Computed values

tetragonal ordered Mg$_{0.25}$Zn$_{0.75}$Cu (P4/mmm)
functional: DFT-PBEsol
DOS within ~0.4 eV of E$_F$: 0.254 states/eV per atom

TiTaC2 (P4mm), Pb substituting for Ta (site 1 of 3), 1 in 12
functional: TM
remark: doubtful: it includes the strain energy of another functional's geometry
ΔE$_{sub}$: 8.46 eV

orthorhombic mercuric oxide
functional: rev-vdW-DF2
volume: 16.7 Å³/atom
experiment: volume = 16.07 Å³/atom (diffraction)

orthorhombic Ba$_2$AuSe (Pmmn)
functional: PET-OMat-S (machine-learned potential)
wavenumber of the lowest-lying optical phonon at the Brillouin zone centre (negative if imaginary): 34.42 cm-1

triclinic ZnN$_6$ (P1), Al$_{Zn}$ center, 1 in every 4 substituted
functional: vdW-DF-cx
remark: doubtful: the cells may differ in a second way, such as a distortion that only some of them made, so their differences needn't come from the stated change
calculated maximum bandgap in the neighbourhood of the Fermi energy: 2.165 eV
calculated energy gap between occupied and unoccupied states: 0.000 eV

RaGa2SiSe6 (P1), neutral H interstitial, 30-atom cell
functional: DFT-r2SCAN
displacement d$_{max}$ of the most displaced host atom: 0.209 Å

tetragonal BaPdP (I4$_1$md), (1 0 0) surface plane, 4.4-Å-thick slab
functional: DFT-HSE06
work function Φ: 1.97 eV

orthorhombic UPt (Cmcm), (0 0 1) surface plane, 4.0-Å-thick slab
functional: DFT (LDA)
specific surface energy: 1.87 J m-2

trigonal ZrPtSi (P31m), Bi$_{Si}$ center (next to 3 Pt and 6 Zr), 1 in every 9 substituted
functional: BEEF-vdW
ΔE$_{sub}$: 2.83 eV

trigonal Cs$_2$ScCoBr$_6$ (P$\bar{3}$m1), (10$\bar{1}$0) surface plane, 6.6-Å-thick slab
functional: DFT (LDA)
ionization potential (IP): 3.17 eV

orthorhombic Ru$_2$Ni$_3$Si$_5$ (Cmmm)
functional: DFT-HSE06
DOS within ~0.4 eV of E$_F$: 0.230 states/eV per atom

monoclinic AsPTe$_3$ (C2/m)
functional: r2SCAN+D3(BJ)
formation energy from the elements: 0.11 eV per atom